DFT results

| Compound | Space group | Case | Method | Onset energy of strong light absorption (abs. coeff. 10/μm) [eV] | R(589 nm) [%] | Refractive index n (λ = 589 nm) | Optical constant k at λ = 589 nm | Refractive index n (λ = 193 nm) | Optical constant k at λ = 193 nm | experiment |
|---|---|---|---|---|---|---|---|---|---|---|
| Cu2ZnGeS4 | Ama2 | - | HLE17 | 2.063 | 23.57 | 2.789 | 0.489 | 2.728 | 1.238 | Cu2ZnGeS4 (I-4): refractive index = 2.65 (at 886 nm, variable-angle spectroscopic ellipsometry) |
| Ba2ZrGeO6 | P4/mmm | - | HSE12s | 6.147 | 11.46 | 2.024 | 0.000 | 2.658 | 0.276 | - |
| AlB2N2P | P3m1 | - | r2SCAN | 3.591 | 20.11 | 2.626 | 0.006 | 3.057 | 1.012 | - |
| BeAg2GeTe3S | P1 | - | HSE06 | 2.115 | 34.08 | 3.753 | 0.427 | 2.096 | 1.931 | - |
| Pd3ZnO6 | Cmmm | - | HSE06 | 2.698 | 28.92 | 3.299 | 0.290 | 1.802 | 1.315 | - |
| scheelite LuVO4 | - | +2% uniaxial strain along [110] | r2SCAN | 3.401 | 18.44 | 2.506 | 0.000 | 2.132 | 1.275 | - |
| Cs3H2F | I4/mmm | - | LDA | 3.027 | 10.64 | 1.968 | 0.001 | 1.387 | 0.603 | - |
| Al6NP4As | P3m1 | at 6 GPa | r2SCAN | 3.833 | 24.81 | 2.983 | 0.062 | 1.964 | 2.807 | - |